Crystal, Space group, Case, experiment, Method, Computed energy band gap [eV]
Y2Ta2C3, C2/m, "(001) surface, 5.4 Å film", -, r²SCAN, 0.0
silver, -, "film with its surfaces parallel to the (311) planes, about 10 Å thick, with Pd for the outermost Ag", -, HSE06, 0.0
TaRhP, "Pnma, no. 62", "(010) face, 7.5 Å film", "bulk TaRhP (C37 (Co2Si type), Pnma): band gap = 0 eV (a metal, no gap)", PBEsol, 0.0
SrSbS2I, "P21/m, no. 11", "(110) face, 4.2 Å film", -, HISS, 3.4
Sr5Ca2, "C2/c, no. 15", "(001) face, 5.3 Å film", -, v2-sregTM, 0.0
Ti9Zn3CN2, P-3m1, -, -, HSE06, 0.0
Ba8Au2P, C2/m, "(100) surface, 6.6 Å film", -, HSE06, 0.0
VCr3Al5, "Imm2, no. 44", -, -, PBEsol+DMFT, 0.0
Be2Zn2TeSe3, "Pm, no. 6", -, -, DD-r2SCANH, 2.8
GeSi2, "I41/amd, no. 141", "(110) face, 9.6 Å film, hydrogen-capped", -, r2SCAN+rVV10, 1.5
TbTi2Ga4, "I4/mmm, no. 139", "(101) face, 4.2 Å film", -, HSE06, 0.0
CaNi4Ge6, "I-42m, no. 121", -, -, BLYP, 0.0
delafossite copper gallium oxide, -, "(10-10) face, 6.9 Å film", "bulk CuGaO2 (R-3m): band gap = 2.55 eV (powder, optical absorption)", HSE06, 0.0
LiNaPb2BrCl5, "P1, no. 1", -, -, HSE06, 4.6
Ge3C, "R-3m, no. 166", -, -, HSE06, 0.0
TeSe2, "R-3m, no. 166", "free-standing 2D crystal, 1 layer", -, PBEsol, 0.4
MgSc3Ni2, "P4/mmm, no. 123", "(101) face, 9.1 Å film", -, HSE06, 0.0
strontium orthostannate, "Cmce, no. 64", "(110) face, 13.0 Å film", "bulk Sr2SnO4 (Cmce): optical gap = 4.6 eV (roughly, at an unstated temperature, by optical absorption)", r²SCAN, 2.9
CaLaAgTe3, "Cmcm, no. 63", -, -, r²SCAN, 1.2
ZrPd6Au2, C2/m, -, -, HSE06, 0.0
In8GaBi2, "Immm, no. 71", "(001) face, 8.1 Å film", -, HSE06, 0.0
MnFeSi, "P-62m, no. 189", "(10-10) face, 5.5 Å film", -, HSE06, 0.0
Y5Zn, P4/mmm, -, -, vdW-DF-C09, 0.0
Ga2NP, "Cm, no. 8", "(010) face, 3.5 Å film", -, HSE06, 3.3
NbV6Mo2, "C2/m, no. 12", "(001) face, 8.7 Å film", -, r2SCAN+D3(BJ)-ATM+SOC, 0.0
CsZnInCl6, "P312, no. 149", -, -, HSE06, 5.2
MnPd2Sn, Fm-3m, -, -, PBEsol+DMFT, 0.0
SrTiO3, R3m, -, SrTiO3 (perovskite): band gap = 3.2 eV (approximate value), HSE06, 3.6
CsK3Ag4F12, P422, -, -, LDA, 0.0
FeZn2, "Cmcm, no. 63", "(001) face, 8.4 Å film", -, HISS, 0.0
monoclinic germanium dioxide, "P21/c, no. 14", "(001) face, 9.6 Å film", "bulk GeO2 (rutile, P42/mnm): band gap = 4.6 eV (single crystal, spectroscopic ellipsometry)", HSE06, 4.0
MgZr2, -, "(10-11) film, about 14 Å thick, with Ca for the outermost Mg", -, LDA, 0.0